compound, space group, case, theory, remark, result, measured
tetragonal KAlSe2, I-42d, -, vdW-DF3-opt1, -, ΔHf -1.14 eV atom⁻¹, -
trigonal CsCaSbCl6, P312, +0.5% biaxial strain in the (0001) plane, r2SCAN meta-GGA, -, threshold energy for strong absorption (10 per micrometer) 3.918 eV; R(589 nm) 9.159 %; n(589 nm) 1.868; Im(ñ) at 589 nm 0.000; n(193 nm) 1.734; Im(ñ) at 193 nm 1.994, -
trigonal PdNiIn2Bi, P3m1, +0.75% biaxial strain in the (10-10) plane, PET-OMat-S (machine-learned potential), -, average volume per atom 21.4 Å3/atom, -
FePd7, Fm-3m, +1.5% biaxial strain in the (110) plane, r2SCAN meta-GGA, -, average volume per atom 14.9 Å3/atom, -
tetragonal V2Co4PtGeSi4, I4mm, -, DFT (PBEsol), -, density of states within about 0.4 eV of the Fermi energy 0.705 states/eV per atom; spin polarization around the Fermi energy 6.02 %; largest on-site spin moment 0.360 Bohr magnetons, -
rhombohedral NaScAg2Cl6, R3, at 6 GPa, MACE-MPA-0 (machine-learned potential), -, average volume per atom 21.5 Å3/atom, -
tetragonal CIN, P4/nmm, -, DFT-LDA, -, ΔHf 0.46 eV atom⁻¹, CIN (R3m): formation enthalpy 166.2 kJ/mol (298 K)
ZnInGeAs3, Cm, -, v2-sregTM, -, density of states within about 0.2 eV of the Fermi energy 0.018 states/eV per atom, -
cubic AuSnSb, P213, -, revTPSS, -, density of states within about 0.4 eV of the Fermi energy 0.428 states/eV per atom, -
monoclinic C5H5ClIN, P21/m, "-2.25% uniaxial strain along [001], other dimensions held", MACE-MPA-0+D3(BJ) (machine-learned potential), doubtful: it relaxed to a cell whose proportions differ from the given one's by over 8%, E(ε) − E(0) 0.941 meV/atom; axial stress under uniaxial loading (tensile positive) -0.857 GPa, -
tetragonal zinc aluminate (ZnAl2O4), I41/amd, on the lattice of ZnV2O4, HSE06 hybrid DFT, -, calculated smallest direct gap 5.266 eV; median photon energy hν for optical transitions 12.91 eV, -
hexagonal MgZrPd2, P63/mmc, -, HSE03, -, lowest ω_opt(Γ) (< 0 if imaginary) 65.80 1/cm, -
monoclinic NbW2S5Te, Cm, "-1.5% biaxial strain in the (010) plane, other dimensions held", vdW-DF, -, calculated band gap 0.00 eV, -
Li2HPS4, P1, -3% uniaxial strain along [100], PET-MAD-S 1.6+D3(BJ) (machine-learned potential), -, average volume per atom 18.2 Å3/atom, -
orthorhombic CaHg3STe3, Amm2, -, HSE06 hybrid DFT, -, average volume per atom 35.1 Å3/atom, -
CoBiO3, Pm-3m, -, AM05, doubtful, average volume per atom 10.7 Å3/atom, -
tetragonal VFe2, I4/mmm, -, TPSS, doubtful, magnetic moment per atom 1.10 μB per atom, -
tetragonal Ta2CrCo, P4/mmm, -, PET-OMat-S (machine-learned potential), -, Voigt–Reuss–Hill shear modulus 72.40 GPa; Hill-averaged Young's modulus 194.9 GPa; elastic stiffness constant C11 330.0 GPa; elastic stiffness constant C12 160.5 GPa; elastic stiffness constant C13 144.5 GPa; elastic stiffness constant C33 338.6 GPa, -
tetragonal Ti3Cr2C2N3, I4mm, -, PET-OMat-S (machine-learned potential), -, average volume per atom 9.5 Å3/atom, -
GaCdBi2, Fm-3m, -, HSE12s+SOC, without LO-TO splitting, highest phonon wavenumber at q = 0 (without LO–TO splitting) 74 1/cm, -
cubic PoCl2, Fm-3m, -, PET-MAD-S 1.6 (machine-learned potential), without LO-TO splitting, highest phonon wavenumber at q = 0 (without LO–TO splitting) 35 1/cm, -
BaIn2O4, R-3m, -, rev-vdW-DF2, -, CBM effective mass 0.37 m_0, -
monoclinic Li4Sr4As3P, Pm, at 3 GPa, HSE06 hybrid DFT, -, average volume per atom 21.3 Å3/atom, -
tetragonal cerium fluorosulfide (CeSF), P4/nmm, +0.75% biaxial strain in the (001) plane, DFT (PBEsol), -, average volume per atom 17.5 Å3/atom, unstrained CeSF (P4/nmm): volume 18.58 Å³/atom (diffraction)
Ir8Ni, I4/mmm, +1% biaxial strain in the (110) plane, SevenNet-l3i5 (machine-learned potential), -, E(ε) − E(0) 2.654 meV/atom; mean in-plane stress (negative in compression) 2.909 GPa, -
trigonal CdZn2Se2Te, P3m1, on the lattice of MgZn2Se2Te, r2SCAN meta-GGA, -, calculated band gap 0.38 eV, -
LiMnIrO6, P-31c, -, v2-sregTM, doubtful, spin polarization around the Fermi energy -28.59 %; largest on-site spin moment 2.415 Bohr magnetons, -
Ta3Mo4, R3m, -, EAM (force field), -, average volume per atom 16.5 Å3/atom, -
triclinic C4H5N3O2, P1, at 4 GPa, HSE12, -, calculated smallest direct gap 3.354 eV, -
magnesium metasilicate post-perovskite, Cmcm, at 3 GPa, LC-ωPBE, -, calculated band gap 13.37 eV, "MgSiO3 (enstatite, Pbca) at ambient pressure: band gap 8.8 eV (300 K, normal-incidence specular reflectance)"
monoclinic B6P5As, Cm, +2.25% shear strain between [001] and [010], r2SCAN meta-GGA, -, CBM effective mass 0.31 m_0, -
Sc4ZrAg, P4/mmm, +2.4% biaxial strain in the (001) plane, r2SCAN meta-GGA, -, density of states within about 0.2 eV of the Fermi energy 1.397 states/eV per atom; E(ε) − E(0) 5.788 meV/atom; mean in-plane stress (negative in compression) 1.674 GPa, -